When tetragonal AgInSe2 (ε_[001] = +0.8%, uniaxial) is calculated with HSE06, the volume per atom is 28.3 Å3/atom. When unstrained AgInSe2 (I-42d) is measured, the volume is 27.00 Å³/atom (diffraction). We ran PET-OMAD-S (machine-learned potential) on W2Fe6SiGe3 (I4mm) and found that its volume per atom is 11.7 Å3/atom. When Ba2Hf2ZrO8 (C2/m) is calculated with r²SCAN, the volume per atom is 16.4 Å3/atom. When Ba2Cu2BiAs (P-6m2) (at 0.5 GPa) is calculated with GGA-PBEsol, the volume per atom is 26.7 Å3/atom. When Co9ZnGa2 (P4/mmm) is calculated with PET-OMat-S (machine-learned potential), the volume per atom is 11.6 Å3/atom. When VFeIrNi (Pmmm) is calculated with MACE-MPA-0 (machine-learned potential), the volume per atom is 12.4 Å3/atom. When TiSn3S7Se (R3m) (ε_[0001] = -2%, uniaxial) is calculated with HSE06, the volume per atom is 22.9 Å3/atom. When ZnS2C2Se6F6 (R-3) (at 6 GPa) is calculated with rev-vdW-DF2, the volume per atom is 16.2 Å3/atom. We ran WC on LiRhSe2 (P-3m1) (at 8 GPa) and found that its volume per atom is 15.8 Å3/atom. When CH3SnNO (Pnma) is calculated with r2SCAN+D3(BJ), the volume per atom is 13.7 Å3/atom. We ran r²SCAN on CuInC4N4 (P-43m) and found that its volume per atom is 22.0 Å3/atom. When ZnHg4S4Se (P1) is calculated with r²SCAN (remark: doubtful: two programs disagree under PBEsol), the volume per atom is 25.3 Å3/atom.